chalcopyrite GaAgS2 (I-42d) by r²SCAN -> lattice thermal conductivity κa at room temperature from r2SCAN BTE calculations 1.08 W/(m·K), b-axis lattice thermal conductivity at room temperature from the Boltzmann transport equation with r2SCAN 1.08 W/(m·K), r2SCAN BTE lattice thermal conductivity along c at room temperature 0.92 W/(m·K), Λ at κ_cum/κL = 0.5 (r2SCAN phonon BTE, 300 K) 12.2 nm, κL (avg., isotopically pure, 300 K, r2SCAN-BTE) 1.03 W/(m·K), four-phonon scattering fraction for heat-carrying modes at room temperature from the Boltzmann transport equation with r2SCAN 32.8 % [lab value: thermal conductivity 1.5 W/(m K) (in the basal plane, 300 K), thermal conductivity 1.4 W/(m K) (along c, 293 K)]
Ga2Au2Li (Pmmn) by r²SCAN+rVV10 -> density 10.50 g/cm³, formation energy ΔEcp relative to the most competing phases 28 meV per atom, cohesion energy 3.40 eV/atom, total DOS at the Fermi energy 0.32 per eV per atom
CuK2Br3 (Pnma), (011) surface by r²SCAN -> surface energy σ 0.2 J/m²
Hg2AgBSe4 (I-42m) by r²SCAN+rVV10 -> volume per atom 24 Å3/atom
Ga4Ba3O9 (P-1) by HSE06 -> theoretical E_gap 4.7 eV
Mo2GdTlO8 (Pbcn) by HSE06, on the structure from r²SCAN+U, of the electrons alone, at long wavelengths -> birefringence δ 0.039, index of refraction (n) 1.914
PtHf6Sb2 (P-62m) by r²SCAN, from the Fermi surface -> mean free-carrier plasma frequency ωpl 3.46 eV
ErAgTe2 (P3m1), temperature: 300 by Boltzmann equation in r²SCAN+rVV10 -> mean κ_lat at room temperature obtained by solving the phonon Boltzmann equation with r2SCAN force constants 0.85 W/(m·K), κ_lat along the lowest-conductivity axis (T = 300 K, r2SCAN+rVV10) 0.63 W/(m·K), lattice thermal conductivity anisotropy κ_max/κ_min at room temperature (dispersion-corrected r2SCAN) 1.53, average frequency-normalised phonon broadening at room temperature from r2SCAN including dispersion interactions 6.7 %, relative coherence contribution to the lattice thermal conductivity at room temperature (BTE, r2SCAN) 13.00 %
Tb2Co2Tl (Cmmm) by r²SCAN+DMFT at 600 K with a fixed double counting (remark: 4f levels left out) -> visible light transmittance of a 10 nm metal film (DMFT) 25 %, theoretical paramagnetic-state gap in the dynamical mean-field theory calculation of optical properties 0.0 eV, ∫σ_DMFT(ω)dω/∫σ_band(ω)dω for ħω below 0.5 eV 103 %, absorption coefficient at a wavelength of 5000 nm from dynamical mean-field theory 31.2 per μm, R(5000 nm) from DMFT 86 %, solar absorptance αs of a planar surface (DMFT) 39.4 %
ZrHfPb2O6 (R3) by r²SCAN -> density 9.01 g/cm³, formation energy ΔEcp relative to the most competing phases 24 meV per atom, cohesion energy 6.21 eV/atom
ZrLu2O5 (Cmcm) by DD-r²SCANH with spin-orbit coupling -> theoretical E_gap 6.9 eV
AlScO3 (R-3) by HSE06 -> lattice contribution to the thermal conductivity at room temperature, maximum over all directions (Boltzmann transport, HSE06) 15.55 W/(m·K)
2H-AlN by Boltzmann equation in the hybrid HSE06 -> relative weight of the Wigner coherence term in κ_lat at room temperature (BTE with the HSE06 hybrid functional) 0.03 %, κph anisotropy ratio (max/min, 300 K, HSE06-BTE) 1.12, κL along the lowest-κ direction at room temperature (HSE06, BTE) 314.69 W/(m·K), mean relative phonon linewidth at room temperature (BTE, HSE06) 0.19 %, directionally averaged HSE06 κL at room temperature 339.0 W/(m·K) [lab value: thermal conductivity 250 W/(m K) (ceramic)]
Y3Mg2Cu3 (P63/mcm) by r²SCAN (remark: the magnetic order is undecided) -> magnetic moment per atom 0.0 μ_B/atom
Hf2C (R-3m) by r²SCAN -> theoretical E_gap 0.0 eV
WRe3 (P-6m2), (0001) surface by r²SCAN -> surface energy σ 2.8 J/m²